DFT results

Q: What does LDA give for PuCo<sub>2</sub> (space group Fd-3m, #227) (remark: doubtful)?
A: The magnetization M is 1.17 μB/atom.

Q: What does SCAN give for bcc elemental antimony?
A: The calculated E<sub>g</sub> is 0.00 eV.
When Sb (amorphous) is measured, the band gap is 0.1 eV.

Task: estimate the SevenNet-l3i5 (machine-learned potential) result for Zr<sub>2</sub>MnPt<sub>9</sub> (space group P4/mmm, #123).
Answer: mean atomic volume 16.3 Å^3/atom

Q: What does rev-vdW-DF2 give for elemental phosphorus (space group Pmna, #53)?
A: The mean atomic volume is 18.7 Å^3/atom.
Experimentally, P (Cmce) has a volume of 19.03 Å³/atom (293 K, diffraction).